According to PBEsol, the (010) surface of CdHgZnTe3 (Imm2) (4.5 Å film) has a computed minimum direct energy gap of 1.605 eV.
According to HSE06@PBE, CuPt-ordered InAlP₂(11-20) (R3m) (film thickness 8.1 Å) has a computed minimum direct energy gap of 2.427 eV. When In0.5Al0.5P (zincblende random alloy, F-43m) is measured, the smallest direct gap is 2.6 eV (film, low-temperature optical absorption).
At the HSE03 level, In₃P₂As(100) (I-4m2) (film thickness 8.5 Å) shows a computed minimum direct energy gap of 1.528 eV.
According to HSE06@PBE, thortveitite-type Y₂Si₂O₇(110) (film thickness 16.1 Å) has a computed minimum direct energy gap of 5.970 eV.
According to HSE06@PBE, SiGe(11-20) (P3m1) (5.9-Å-thick slab passivated with hydrogen) has a computed minimum direct energy gap of 2.144 eV.
According to PBE0@PBE, In₂AlP₂As(010) (Cm) (film thickness 4.1 Å) has a computed minimum direct energy gap of 3.351 eV.
According to HSE06, tetragonal LaVO4 (I41/amd) has a computed minimum direct energy gap of 4.573 eV.
According to RPBE, the (11-20) surface of Mg2HgZnTe4 (R3m) (4.6 Å film) has a computed minimum direct energy gap of 2.496 eV.